compound, symmetry, case, functional, remark, result, expt.
SnPt4Se10, P-3m1, "Ga substituting for Sn, 1 in 4", r2SCAN+D3(BJ), -, lattice constant a 3.748 Å; lattice constant c 26.47 Å; mean distance from the doped site to its 6 nearest neighbours 2.605 Å; change in volume per atom -2.582 %, -
monoclinic In2Al5As5Sb2, Cm, -, DFT (r2SCAN), -, lattice constant a 7.277 Å; lattice constant b 4.201 Å; lattice constant c 24.13 Å, -
tetragonal Ta2Ru3In, P4/mmm, -, DFT (r2SCAN), -, lattice constant a 3.180 Å; lattice constant c 9.474 Å, -
HfTaNb, P3m1, -, DFT (r2SCAN), -, lattice constant a 4.746 Å; lattice constant c 2.968 Å, -
Ti4NbCN4, I4/mmm, -, DFT (r2SCAN), -, lattice constant a 3.040 Å; lattice constant c 21.41 Å; density 5.917 g/cm³; mean distance to the nearest neighbour 2.114 Å; shortest distance between two atoms 2.100 Å, -
tetragonal Hf4TiCN4, I4/m, -, DFT (r2SCAN), -, lattice constant a 7.143 Å; lattice constant c 4.473 Å, -
orthorhombic In2AlN2As, Imm2, -, DFT (r2SCAN), -, lattice constant a 3.688 Å; lattice constant b 10.59 Å; lattice constant c 5.292 Å, -
perovskite LiEuH3, -, "substitutional Al on the Li site (Al_Li), 1 out of 7", DFT-PBEsol, -, lattice constant a 3.679 Å; mean distance from the doped site to its 6 nearest neighbours 1.758 Å; change in volume per atom 2.128 %, -
Fe3Pt2Pd2Ni3, P4mm, "Ag substituting for Pt (next to 8 Ni and 4 Pt), 12.5% Ag", DFT-PBEsol, -, lattice constant a 2.646 Å; lattice constant c 18.05 Å; mean distance from the doped site to its 12 nearest neighbours 2.655 Å; change in volume per atom 0.218 %, -
orthorhombic Sr2Pt4Zn3Ga, C222, "substitutional Co on the Pt site (Co_Pt) (site 1 of 3), 1 out of 12", DFT-PBEsol, -, lattice constant a 5.974 Å; lattice constant b 6.061 Å; lattice constant c 10.46 Å; mean distance from the doped site to its 4 nearest neighbours 2.438 Å; change in volume per atom -0.558 %, -
Ir2RhAl8, -, "(001) thin film, with a thickness of about 11 Å, orientation given in the ordered crystal's own axes", DFT-PBEsol, -, lattice constant a 3.968 Å; lattice constant b 7.212 Å; mean distance to the nearest neighbour 2.518 Å; height between the outermost atoms 9.589 Å, -
tetragonal Mg5Hf3, P4/mmm, "substitutional In on the Mg site (In_Mg) (site 3 of 3), 1 out of 20", DFT (r2SCAN), -, lattice constant a 3.092 Å; lattice constant c 18.68 Å; mean distance from the doped site to its 12 nearest neighbours 3.171 Å; change in volume per atom -0.041 %, -
ZrMo3S5Te3, P3m1, -, r2SCAN+D3(BJ), -, lattice constant a 3.347 Å; lattice constant c 26.20 Å, -
monoclinic TiPtS2Se2, Pm, -, r2SCAN+rVV10, -, lattice constant a 5.886 Å; lattice constant b 3.547 Å; lattice constant c 5.922 Å, -
Ni17Si, P-6m2, far pair, DFT-PBEsol, -, lattice constant a 7.338 Å; lattice constant c 8.022 Å; shortest distance between the two Si atoms 4.011 Å, -
fcc plutonium(II) hydride, -, "substitutional La on the Pu site (La_Pu), 1 out of 8", DFT-PBEsol, not the ground state, lattice constant a 5.289 Å; mean distance from the doped site to its 8 nearest neighbours 2.371 Å; change in volume per atom 2.498 %, -
trigonal Hf5Se7Te3, P3m1, "substitutional vanadium on the Hf site (site 5 of 5), 1 out of 15", rVV10, -, lattice constant a 3.825 Å; lattice constant c 32.03 Å; mean distance from the doped site to its 6 nearest neighbours 2.711 Å; change in volume per atom -1.066 %, -
rhombohedral Ca2Pt3Cu, R-3m, "substitutional Li on the Cu site (Li_Cu), 1 out of 4", DFT (r2SCAN), -, lattice constant a 5.483 Å; lattice constant c 12.49 Å; mean distance from the doped site to its 6 nearest neighbours 2.624 Å; change in volume per atom 0.295 %, -
RbSO2H, C2/m, "Se substituting for O (site 2 of 3), 1 in 16", DFT (r2SCAN), -, lattice constant a 10.45 Å; lattice constant b 6.139 Å; lattice constant c 12.31 Å; mean distance from the doped site to its nearest neighbour 2.132 Å; change in volume per atom 7.932 %, -
SnGe, Cm, -, DFT (r2SCAN), -, lattice constant a 14.35 Å; lattice constant b 4.322 Å; lattice constant c 6.141 Å, -
AuAl, Pnma, "Fe substituting for Au, 6.25% Fe", DFT (r2SCAN), -, lattice constant a 6.184 Å; lattice constant b 3.480 Å; lattice constant c 6.316 Å; mean distance from the doped site to its 10 nearest neighbours 2.736 Å; change in volume per atom -1.485 %, -
monoclinic Cd2As3I, C2/c, -, DFT (r2SCAN), -, lattice constant a 8.525 Å; lattice constant b 9.679 Å; lattice constant c 8.052 Å; β of the conventional cell 100.5 °, "a = 8.436, b = 9.594, c = 7.952 Å (diffraction structure refinement, on the paper's own axes)"
monoclinic Ge2Si3C3, Pm, "substitutional N on the C site (N_C) (site 1 of 3), 1 out of 12", DFT (r2SCAN), -, lattice constant a 4.801 Å; lattice constant b 3.120 Å; lattice constant c 6.946 Å; mean distance from the doped site to its nearest neighbour 1.557 Å; change in volume per atom -0.186 %, -
Y2PdSe, R-3m, "Te substituting for Se, 1 in 7", DFT (r2SCAN), -, lattice constant a 3.989 Å; lattice constant c 21.48 Å; change in volume per atom 0.987 %, -
orthorhombic Au4In3Sb, Pmm2, -, DFT (r2SCAN), "doubtful: the k-mesh, or the interpolation on it, may be too coarse", lattice constant a 3.908 Å; lattice constant b 4.136 Å; lattice constant c 10.66 Å, -
tetragonal MgCdZn6S8, P-42m, -, DFT (r2SCAN), -, lattice constant a 5.484 Å; lattice constant c 10.97 Å, -
orthorhombic Y3InS, Cmcm, -, DFT (r2SCAN), -, lattice constant a 3.966 Å; lattice constant b 12.95 Å; lattice constant c 10.30 Å, -
tetragonal Ca2AuCu, P4/mmm, "substitutional Ag on the Cu site (Ag_Cu), 1 out of 8", DFT (r2SCAN), -, lattice constant a 5.050 Å; lattice constant c 3.600 Å; mean distance from the doped site to its 8 nearest neighbours 3.145 Å; change in volume per atom 0.720 %, -
tetragonal Zr2RuPd, P4/mmm, -, DFT (r2SCAN), -, lattice constant a 3.257 Å; lattice constant c 6.769 Å, -
monoclinic Y2Al3Si2, C2/m, -, DFT (r2SCAN), -, lattice constant a 10.17 Å; lattice constant b 4.040 Å; lattice constant c 6.611 Å; density 3.925 g/cm³; mean distance to the nearest neighbour 2.636 Å; β of the conventional cell 101.2 °, "a = 10.22, b = 4.035, c = 6.617 Å (X-ray diffraction, on the paper's own axes)"
monoclinic In5AlN3As3, Cm, "substitutional Se on the As site (Se_As) (site 2 of 3), 1 out of 9", DFT (r2SCAN), -, lattice constant a 14.59 Å; lattice constant b 3.882 Å; lattice constant c 8.815 Å; mean distance from the doped site to its 4 nearest neighbours 2.682 Å; change in volume per atom 0.619 %, -
Ba5Nb4O15, P-3m1, "Ag substituting for Nb (6-fold site), 1 in 4", DFT (r2SCAN), -, lattice constant a 5.797 Å; lattice constant c 11.82 Å; mean distance from the doped site to its 6 nearest neighbours 2.036 Å; change in volume per atom -0.508 %, -